First-principles data

At the DFT-PBE level, trigonal Zn3HgO4 (P3m1, No. 156) shows a V/N of 14 Å^3/atom.
According to GW (G₀W₀@PBE), SiGe (P3m1) (remark: doubtful: the step to a band edge, which was taken from another method's bands, may not hold here) has a calculated Eg^dir of 0.757 eV.
According to DFT-PBE, tetragonal FeCo2CSn (P4/mmm, No. 123) (sheared by +3.38% between the [001] and [110] axes) has an avg. NN distance rNN of 2.082 angstrom, a d_min(Co–first shell) of 1.922 angstrom and a distance from cobalt to the furthest atom in its first coordination sphere of 1.922 angstrom.
According to DFT-PBE, Fe6Co6PtNi (P4mm) (+1% biaxial strain in the (100) plane) has a net magnetic moment μ of 2.0 μB/atom.
According to PET-MAD-S 1.6 (machine-learned potential), hexagonal TaScP2 (P6_3/mmc, No. 194) has a wavenumber of the lowest-lying optical phonon at the Brillouin zone centre (negative if imaginary) of 75.59 cm-1.
According to hybrid DFT (HSE06), a 2D sheet of Ga4Te2SeS (remark: doubtful: differences from other cells or methods may come from unequal k-meshes, smearings or other settings) has a calculated Eg^dir of 2.403 eV.
At the PET-OMat-S (machine-learned potential) level, antifluorite PbMg2 ((001) plane strained biaxially by +1.5%, remaining dimensions unchanged) shows a wavenumber of the lowest-lying optical phonon at the Brillouin zone centre (negative if imaginary) of 152.5 cm-1.
According to RPBE, trigonal B2NP (P3m1, No. 156) has a wavenumber of the lowest-lying optical phonon at the Brillouin zone centre (negative if imaginary) of 277.2 cm-1.
According to RPBE, orthorhombic Sn3AlBa4 (Pmm2, No. 25) (+2.4% isotropic strain within the (001) plane) has an electronic DOS in a window of about ±0.2 eV centered on the Fermi energy of 0.441 states/eV per atom, an energy relative to the unstrained structure of 8.012 meV per atom and a ⟨σ∥⟩ (tension positive) of 1.264 GPa.
At the DFT-PBEsol level, Hf2ZrO6 (P-3m1) (at 2.5 GPa) shows a volume change of -0.932 %.
According to DFT-PBEsol, orthorhombic Pd2GeSi (Pmc2_1, No. 26) has a ΔHf of -0.6 eV/atom.
According to PBE+D3(BJ), AlB3N3P (Pmm2) has a V/N of 14 Å^3/atom.
In experiments on ZnSe (F-43m), the band gap is 2.7 eV (bulk). At the PBE0 level, sphalerite ZnSe shows a calculated Eg^dir of 2.667 eV.
At the SevenNet-l3i5 (machine-learned potential) level, tetragonal Al4CuIr (P4/mmm, No. 123) shows a ΔHf of -0.5 eV/atom.
According to PBE0@PBE, trigonal Sn2S3Se (P3m1, No. 156) (-1% isotropic strain within the (0001) plane) has a calculated band gap of 2.1 eV.
According to DFT-PBEsol, tetragonal ThOSe (P4/nmm, No. 129) (with the lattice vectors of ThOTe) (remark: doubtful) has a static dielectric constant of 40.
According to DFT-PBEsol, monoclinic ZrHfO4 (Pc, No. 7) has a ΔHf of -3.6 eV/atom.
According to PET-OMat-S (machine-learned potential), trigonal MoC (P3m1, No. 156) (+3% isotropic strain within the (0001) plane) has an energy relative to the unstrained structure of 32.50 meV per atom and a ⟨σ∥⟩ (tension positive) of 13.89 GPa.
At the DFT (r2SCAN) level, a 2D sheet of NbAgCl6 (with the lattice vectors of NaNbCl6) (remark: doubtful) shows a harmonic average of the effective mass of holes over crystal directions of 2.655 m_e.
Experiment gives unstrained WO3 (P21/c) a volume of 13.24 Å³/atom (diffraction). According to PET-OMat-S (machine-learned potential), cubic WO3 (Pm-3m, No. 221) (+2.4% isotropic strain within the (001) plane) has a V/N of 15 Å^3/atom.
According to PET-OMat-S (machine-learned potential), D0c AlPt3 has a V/N of 15 Å^3/atom.
Measurements on TiC (Fm-3m) at ambient pressure find a volume of 10.13 Å³/atom (diffraction). At the GFN1-xTB (tight binding) level, rocksalt TiC (Fm-3m, No. 225) (at 4 GPa) shows a V/N of 10 Å^3/atom.
According to GW (G₀W₀@PBEsol), trigonal YLaO3 (P-3m1, No. 164) (+1% isotropic strain within the (10-10) plane) has a calculated Eg^dir of 5.498 eV.
According to DFT (r2SCAN), rhombohedral PdRu (R-3m, No. 166) has an electronic DOS in a window of about ±0.2 eV centered on the Fermi energy of 1.329 states/eV per atom, a mean Fermi speed of 4.046 10⁵ m/s and a relative energy vs. the P4/mmm polymorph of -46.56 meV per atom.